Calculated properties

With r²SCAN, we obtain for Ga substituting for In in In2SSe2 (space group I41md) (1 in 12) a theoretical widest gap near the Fermi level of 1.837 eV and a theoretical gap between filled and empty levels of 1.837 eV. With AM05, we obtain for a neutral oxygen vacancy (V$_{\mathrm{O}}$) in lead hafnium oxide (space group R3m, rhombohedral) (35-atom supercell) a theoretical widest gap near the Fermi level of 1.470 eV and a theoretical gap between filled and empty levels of 1.010 eV. In the lab, undoped PbHfO3 (perovskite, Pbam) shows a band gap of 3.4 eV (optical measurement).